Simulation summary

formula; space group; system; observed; functional; volume [Å3/atom]
OsSr2NaS6; Fm-3m, #225; under an applied pressure of 3 GPa; -; GGA-PBEsol; 21.0
TaBiBa2O6; Pmm2, #25; (100) in-plane biaxial strain of +4.5%; -; vdW-DF2; 20.4
yttria; R-3c, #167; (0001) in-plane biaxial strain of +0.75%; unstrained Y2O3 (Ia-3): volume = 14.90 Å³/atom (295 K, diffraction); GGA-PBE; 14.9
SrGaAl2Si; P-3m1; -; -; PET-MAD-S 1.6 (machine-learned potential); 23.3
IrPd3GeSi3; R3; at 4.5 GPa; -; PET-MAD-S 1.6 (machine-learned potential); 13.9
ZnCdPb6Se8; P2/m, #10; (001) in-plane biaxial strain of +3%; -; PET-OMAD-S (machine-learned potential); 26.8
cubic barium tin oxide; -; (111) in-plane biaxial strain of -1%; unstrained BaSnO3 (Pm-3m): volume = 13.87 Å³/atom (diffraction); GGA-PBEsol; 13.8
Pb5Ge2Si5; P3m1, #156; -; -; GGA-PBE; 28.4
NbZrPb2O6; P4/mmm, #123; -; -; PET-OMat-S (machine-learned potential); 14.3
Mg2SrCO; P3m1, #156; -; -; PBE+D3; 15.7
calcite-type AlBO3; R-3c; -; volume = 7.91 Å³/atom (diffraction); GGA-PBE; 8.2
tungsten triselenide; P6/mmm, #191; -; -; r²SCAN; 32.2
Ge2TeS; P4/mmm; -; -; PET-OMat-S (machine-learned potential); 24.0
SnSiGe2; R3m, #160; -; -; r²SCAN; 24.9
TiOTe; P3m1; -; -; GGA-PBEsol; 18.5
SnCsI2Br perovskite; P4/mmm, #123; Pmmm atomic arrangement; -; SevenNet-0+D3(BJ) (machine-learned potential); 44.2